DFT results

tetragonal ordered Ga0.6Al0.4Sb (I-4m2); r2SCAN+D3(BJ); calculated minimum direct energy gap 0.610 eV [lab value: Ga0.6Al0.4Sb (alloy, F-43m): band gap = 1.16 eV (300 K, cast ingot, p-type 8.6e17 to 2.8e18 cm-3, optical)]
hexagonal CeZn5 (P6/mmm), +2.4% biaxial strain in the (11-20) plane; GGA-PBEsol; atomic volume 17.2 Å^3/atom [lab value: unstrained CeZn5 (P6/mmm): volume = 18.21 Å³/atom (diffraction)]
monoclinic Ag2CuSn (Pm), -1.6% uniaxial strain along [010]; PET-MAD-S 1.6 (machine-learned potential); atomic volume 17.3 Å^3/atom
orthorhombic Y2Zr3Al3 (Amm2), +2% biaxial strain in the (010) plane; MACE-MPA-0 (machine-learned potential) (remark: doubtful: it relaxed to a cell whose proportions differ from the given one's by over 8%); strain energy per atom 1.499 meV per atom; mean biaxial stress (tension positive) 0.514 GPa
orthorhombic lutetium scandate (Pnma); HSE03; calculated minimum direct energy gap 6.145 eV
orthorhombic Pt7Si4 (Imm2); GGA-PBEsol; lattice parameter along the a axis 3.725 Å; unit-cell edge length b 11.99 Å; c-axis lattice parameter 7.125 Å; ρ_calc 15.42 g cm⁻³; ⟨d_NN⟩ 2.420 Å; minimum distance from Pt to its nearest neighbors 2.353 Å
hexagonal Ni6Si2Ge (P-6); GGA-PBEsol; N(E) within ~0.2 eV of E_F 0.341 states/eV per atom
β-tridymite silicon dioxide (P63/mmc), -1% uniaxial strain along [1-100]; LDA; atomic volume 16.8 Å^3/atom [lab value: unstrained SiO2 (P63/mmc): volume = 15.23 Å³/atom (diffraction)]
gallium(II) sulfide, freestanding sheet; r2SCAN+D3(BJ); m_e* 0.52 m_e
trigonal Na2BaMgP2O8 (P-3m1); GGA-PBEsol (remark: without LO-TO splitting); highest-frequency Γ mode without LO–TO splitting 1094 cm-1
orthorhombic FeZrN2Cl (F222); GGA-PBEsol; ρ_calc 4.760 g cm⁻³; ⟨d_NN⟩ 2.007 Å; lattice parameter along the a axis 5.068 Å; unit-cell edge length b 5.114 Å; c-axis lattice parameter 11.34 Å; Fe-site bond length averaged over the 2 nearest neighbours 1.810 Å
hexagonal SnSTe (P-6m2); GGA-PBE; N(E) within ~0.2 eV of E_F 0.416 states/eV per atom